C22F14 (perfluoropentacene) [C2/m, #12], P = 2 GPa by LDA → volume 10 Å³ per atom; vs lab value: C22F14 (C2/m) at ambient pressure: volume 12.50 Å³/atom (diffraction)